Computed values

Within r²SCAN, HP-LaPtSn is found to have a shear modulus of 46.9 GPa, a Young's modulus of 122 GPa, a Poisson ratio of 0.30, a density of 10.5 g/cm³, a hydrostatic bulk modulus of 100 GPa and a universal anisotropy index of 0.09.
Within r²SCAN, Sr₂CoGaN (space group No. 123) is found to have a states at the Fermi level of 0.39 per eV per atom.
Within r2SCAN+rVV10, Li₂ThSnCl₈ (space group No. 2) is found to have an electron density of states mass of 7.7 m_e, an effective density of conduction states at 300 K of 5.4e+20 per cm³, a distance to the next conduction band of 0.03 eV, a hole mass of 2.5 m_e, a hole density of states mass of 4.8 m_e and an effective density of valence states at 300 K of 2.6e+20 per cm³.
Within r²SCAN, CoSi₃P₃ (space group No. 4) is found to have a bulk modulus of 127 GPa.
ScZr₅C₆ (space group No. 12) was studied in r²SCAN, where its elastic constant (C46) equals 6.8 GPa.
Within r²SCAN, Ti₁₉Se₂₀ (space group No. 1) is found to have an energy of formation of -1.3 eV per atom.
Within r²SCAN, NiAu3Sn6 (space group P21/c) is found to have a states at the Fermi level per eV per atom of its element (Ni 3d) of 0.43, a states at the Fermi level per eV per atom of its element (Au 5d) of 0.091, a states at the Fermi level per eV per atom of its element (Sn 5s) of 0.083 and a states at the Fermi level per eV per atom of its element (Sn 5p) of 0.39.
Mg₄Sn (space group No. 74) was studied in r²SCAN, where its nearest neighbours (Mg–Mg) equals 2.92 Å and its nearest neighbours (Mg–Sn) equals 3.08 Å.
Within r2SCAN+U, ZnSc2VO6 (space group P1) is found to have an electrons per atom (filled shells, O 2p) of 5.0 and a band centre from the valence band top (filled shells, O 2p) of -3.58 eV.
Within r²SCAN, U₆Ni (space group No. 140) is found to have a field gradient Vzz (Ni) of -1.84 ×10²¹ V/m², a field gradient's asymmetry (Ni) of 0.00, a quadrupole coupling size (Ni) of 7.21 MHz and a highest NQR line (Ni) of 3.60 MHz.
Within r2SCAN+U, Ti₃O₅ (space group No. 36) is found to have a computed band gap of 0.6 eV. Experiment gives Ti3O5 (C2/m) a band gap of 0.14 eV.
Within r2SCAN+rVV10, TlNiSbS₃ (space group No. 11) is found to have a net moment of 0.0 μB per atom.
Li₂GdIO₆ (space group No. 148) was studied in r²SCAN, where its electrons per atom (filled shells, Gd 5d) equals 1.1, its band centre from the valence band top (filled shells, Gd 5d) equals -2.92 eV, its electrons per atom (filled shells, Gd 4f) equals 7.1, its band centre from the valence band top (filled shells, Gd 4f) equals -2.29 eV, its electrons per atom (filled shells, I 5p) equals 1.4 and its band centre from the valence band top (filled shells, I 5p) equals -5.82 eV.
Sc3Hf3NbN8 (space group R-3m) was studied in r²SCAN, where its mean interband ε2 from 800 to 2500 nm equals 3.7.
Ba₂PaZrO₆ (space group No. 123) was studied in r²SCAN, where its interband ε2 (0.5 eV) equals 2.0, its interband ε2 (0.75 eV) equals 0.68, its interband ε2 (1 eV) equals 0.45, its interband ε2 (1.25 eV) equals 0.37, its interband ε2 (1.5 eV) equals 0.29 and its interband ε2 (2 eV) equals 0.22.
The 193Ir Mössbauer spectrum of Mg2Ir2Zn3 (space group C2/m) was studied in r²SCAN, where its isomer shift against Ir metal (Ir) equals 0.43 mm/s.
Within r2SCAN+rVV10, C₁₁H₁₅N₃O₃ (space group No. 2) is found to have a mean electron mass of 3.40 electron masses.
Ca₃Sm₂UP₆ (space group No. 12) was studied in r²SCAN, where its electron density of states mass equals 8.4 m_e, its effective density of conduction states at 300 K equals 6.1e+20 per cm³, its distance to the next conduction band equals 0.13 eV, its hole mass equals 1.1 m_e, its hole density of states mass equals 2.3 m_e and its effective density of valence states at 300 K equals 8.9e+19 per cm³.
Y₂InCl₇ (space group No. 62) was studied in r2SCAN+rVV10, where its mean Bader basin volume (Y) equals 13.9 Å³, its mean Bader basin volume (In) equals 30.8 Å³ and its mean Bader basin volume (Cl) equals 30.0 Å³.
Within r²SCAN, Sc₂Ni₂Pd (space group No. 127) is found to have a states at the Fermi level of 0.55 per eV per atom.
V₃Rh₂ (space group No. 139) was studied in r²SCAN, where its states at the Fermi level per eV per atom of its element (V 3d) equals 1.02 and its states at the Fermi level per eV per atom of its element (Rh 4d) equals 0.98.
Within r²SCAN, Sr5Ga2F16 (space group Ccce) is found to have a nearest neighbours (Ga–F) of 1.87 Å and a nearest neighbours (Sr–F) of 2.43 Å.
Within r2SCAN+rVV10, GeVTe₄ (space group No. 36) is found to have a bulk over shear modulus of 1.41, a longitudinal sound speed of 2.96 km/s, a transverse sound speed of 1.79 km/s, a mean sound speed of 1.98 km/s, a Debye temperature of 194 K and a minimum lattice thermal conductivity of 0.40 W/(m K).
Within r2SCAN+U+rVV10, RbLiCoCl₄ (space group No. 11) is found to have a field gradient Vzz (Rb) of -1.37 ×10²¹ V/m², a field gradient's asymmetry (Rb) of 0.75, a quadrupole coupling size (Rb) of 4.41 MHz, a highest NQR line (Rb) of 2.40 MHz, a field gradient Vzz (Li) of 0.016 ×10²¹ V/m² and a field gradient's asymmetry (Li) of 0.86.